DFT results

compound, space group, case, theory, remark, result, experiment
(0 0 1) orthorhombic Al₆NbTi₅ surface, "Immm, #71", 11.9-Å-thick slab, DFT (PBEsol), -, work function 4.1 eV, -
(112̄0) trigonal SnInSb surface, "P3m1, #156", 8.6-Å-thick slab, DFT-LDA, doubtful, density of states within about 0.2 eV of the Fermi level 0.338 states/eV per atom, -
tetragonal Cd₄Rb₂Cs₂SbAs₃, "I4mm, #107", -, MACE-MPA-0 (machine-learned potential), -, formation energy -0.4 eV/atom, -
(1 1 0) tetragonal Zn₅Sc₄Sr surface, "P4/mmm, #123", 9.6-Å-thick slab, vdW-DF3-opt1, -, density of states within about 0.2 eV of the Fermi level 1.043 states/eV per atom, -
AgRh3Pt5, Fmm2, -, DFT (r2SCAN), -, volume 15 Å³/atom, -
monoclinic InCu₂SeS₂, "Cc, #9", "Te_Se, 1 of 6 replaced", DFT (PBEsol), -, substitution energy 0.4 eV, -
SrTcO3, C2/m, "Ga substituting for Tc, 1 in 6", HSEsol, doubtful: the cell isn't fully relaxed, calculated widest gap near the Fermi level 1.235 eV; calculated gap between filled and empty levels 1.235 eV, -
(1 0 0) orthorhombic SnPd₅ surface, "Cmmm, #65", 8.0-Å-thick slab, rev-vdW-DF2, -, calculated band gap 0.0 eV, -
ZnPbSeTe, -, "Tl_Pb in a sheet, 1 of 9 replaced", DFT (r2SCAN), doubtful, net spin moment of the cell 0.500 μB; largest spin moment on one atom 0.071 μB, -
(1 0 0) tetragonal BiInAu₂Ba surface, "I4̄m2, #119", 9.4-Å-thick slab, PET-OMat-S (machine-learned potential), -, surface energy 0.5 J/m2, -
cubic GaCoMo, "F4̄3m, #216", "W_Mo, 1 of 8 replaced", hybrid DFT (HSE06), -, calculated widest gap near the Fermi level 0.329 eV; calculated gap between filled and empty levels 0.329 eV, -
CaH4O2Br2, C2/m, -, MN15-L, -, calculated band gap 4.5 eV, -
Nb₂CuO₆, -, "(100) surface slab, with a thickness of about 11 Å, orientation given in the ordered crystal's own axes", hybrid DFT (HSE06), not the ground state, electron affinity 4.1 eV, -
tetragonal Al₆PdCa, "P4/mmm, #123", "In_Pd, 1 of 4 replaced", optB88-vdW, doubtful: it includes the strain energy of another functional's geometry, substitution energy 3.0 eV, -
(101̄0) hexagonal SnIrNp surface, "P6̄2m, #189", 6.3-Å-thick slab, DFT-LDA, -, magnetic moment 1.2 μB/atom, -
angelellite (Fe₄As₂O₁₁), -, -, DFT (r2SCAN), not the ground state, lattice constant a 5.060 Å; lattice constant b 6.519 Å; lattice constant c 6.613 Å; density 4.758 g/cm³; mean distance to the nearest neighbour 1.778 Å; mean distance from As to its 4 nearest neighbours 1.703 Å, "a = 6.461, b = 6.594, c = 5.036 Å (X-ray diffraction, on the paper's own axes), density 4.867 g/cm³ (angelellite)"